| formula | space group | functional | volume [A^3/atom] | measured |
|---|---|---|---|---|
| C1 Si1 | P63/mmc, #194 | GFN1-xTB (tight binding) | 9.6 | C1 Si1 (R3m): volume 10.35 Å³/atom (diffraction) |